Calculated properties

[PBEsol] RhNiCu2(100) (I-4m2, no. 119), 7.3 Å thick: net spin moment = 0.25 μB/atom
[BEEF-vdW] PtSSe (C2/m, no. 12), isolated sheet, 2-layer stack: calculated electronic band gap = 0.83 eV
[PET-OMat-S (machine-learned potential)] UReB4 (Cmmm, no. 65): formation energy from the elements = -0.54 eV atom⁻¹
[PBEsol] Pd7In3 (C2/m) (remark: without LO-TO splitting): top zone-centre optical mode = 208 cm^-1
[r2SCAN] V2MnBr6 (C2/m, no. 12), isolated sheet, 1-layer (remark: not the ground state): electron affinity = 3.66 eV
[r2SCAN] SrPO3F(001) (P2_1/c, no. 14), 10.3 Å thick: γ_surf = 0.38 J m⁻²
[r2SCAN] inverse perovskite Sr3SnO: unit-cell edge length a = 5.146 Å [expt.: a = 5.139 Å (cubic antiperovskite, single crystal, literature diffraction value)]
[r2SCAN] HfCuGe2(100) (P4/nmm, no. 129), 5.6 Å thick: average DOS within approximately ±0.2 eV of the Fermi level = 0.601 states/eV per atom